{"compound": "NiAs-type nickel bismuthide", "system": "+2% [0001] uniaxial strain", "method": "GGA-PBEsol", "remark": "without LO-TO splitting", "maximum zone-center phonon frequency (no LO-TO splitting) [cm-1]": 205}
{"compound": "cristobalite-type boron orthophosphate", "system": "under biaxial strain of -0.8% in the (001) plane", "method": "GGA-PBEsol", "remark": "without LO-TO splitting", "maximum zone-center phonon frequency (no LO-TO splitting) [cm-1]": 1096}
{"compound": "PbGe2Se3", "space_group": "P-3m1, #164", "method": "r2SCAN meta-GGA", "remark": "without LO-TO splitting", "maximum zone-center phonon frequency (no LO-TO splitting) [cm-1]": 184}
{"compound": "Sn3Si2GeO12", "space_group": "P2, #3", "system": "P = 2.5 GPa", "method": "r2SCAN meta-GGA", "remark": "without LO-TO splitting", "maximum zone-center phonon frequency (no LO-TO splitting) [cm-1]": 1041}
{"compound": "ordered CdSe0.75Te0.25", "space_group": "P3m1, #156", "system": "-1.5% [0001] uniaxial strain", "method": "r2SCAN meta-GGA", "remark": "without LO-TO splitting", "maximum zone-center phonon frequency (no LO-TO splitting) [cm-1]": 195}
{"compound": "AsSbSeTe2", "space_group": "R3m, #160", "method": "PBE+D3(BJ)", "remark": "without LO-TO splitting", "maximum zone-center phonon frequency (no LO-TO splitting) [cm-1]": 199}
{"compound": "orthorhombic ruthenium diboride", "system": "-1% [001] uniaxial strain", "method": "MACE-MPA-0 (machine-learned potential)", "remark": "without LO-TO splitting", "maximum zone-center phonon frequency (no LO-TO splitting) [cm-1]": 677}
{"compound": "InAlAsSb", "space_group": "P3m1", "system": "+1.5% biaxial strain in the (10-10) plane", "method": "SevenNet-0 (machine-learned potential)", "remark": "without LO-TO splitting", "maximum zone-center phonon frequency (no LO-TO splitting) [cm-1]": 291}
{"compound": "AlB2N3", "space_group": "P63/mmc, #194", "system": "P = 1.5 GPa", "method": "SevenNet-l3i5+D3(BJ) (machine-learned potential)", "remark": "without LO-TO splitting", "maximum zone-center phonon frequency (no LO-TO splitting) [cm-1]": 1383}
{"compound": "ordered Ge0.75Si0.25", "space_group": "P-4m2, #115", "system": "applied [100]–[001] shear of +3%", "method": "GGA-PBEsol", "remark": "without LO-TO splitting", "maximum zone-center phonon frequency (no LO-TO splitting) [cm-1]": 391}
{"compound": "protactinium(V) oxybromide", "space_group": "C2/m, #12", "system": "applied [100]–[010] shear of +1.2%", "method": "CHGNet 0.3.0+D3(BJ) (machine-learned potential)", "remark": "without LO-TO splitting", "maximum zone-center phonon frequency (no LO-TO splitting) [cm-1]": 471}
{"compound": "trinickel tellurate", "space_group": "R3, #146", "method": "GGA-PBEsol", "remark": "not the ground state; without LO-TO splitting", "maximum zone-center phonon frequency (no LO-TO splitting) [cm-1]": 571, "measured": "highest zone-centre phonon = 693 cm⁻¹ (single crystal, 4 K, polarized Raman)"}
{"compound": "2H-tungsten(IV) selenide", "system": "(0001) in-plane biaxial strain of -2.25%, no out-of-plane cell relaxation", "method": "GFN1-xTB (tight binding)", "remark": "without LO-TO splitting", "maximum zone-center phonon frequency (no LO-TO splitting) [cm-1]": 319, "measured": "unstrained WSe2 (P63/mmc): highest zone-centre phonon = 310 cm⁻¹ (resonant Raman scattering)"}
{"compound": "mercury(II) sulfide", "space_group": "P63mc, #186", "system": "under biaxial strain of +2.25% in the (0001) plane", "method": "Stillinger-Weber (force field)", "remark": "without LO-TO splitting", "maximum zone-center phonon frequency (no LO-TO splitting) [cm-1]": 341, "measured": "unstrained HgS (cinnabar, P3121): highest zone-centre phonon = 347.6 cm⁻¹ (powder, Raman spectroscopy)"}
{"compound": "ordered In0.5Ga0.5N", "space_group": "Pmc21, #26", "method": "GFN1-xTB (tight binding)", "remark": "without LO-TO splitting", "maximum zone-center phonon frequency (no LO-TO splitting) [cm-1]": 459}
{"compound": "MgAg2In", "space_group": "Fm-3m, #225", "method": "GGA-PBE", "remark": "without LO-TO splitting", "maximum zone-center phonon frequency (no LO-TO splitting) [cm-1]": 195}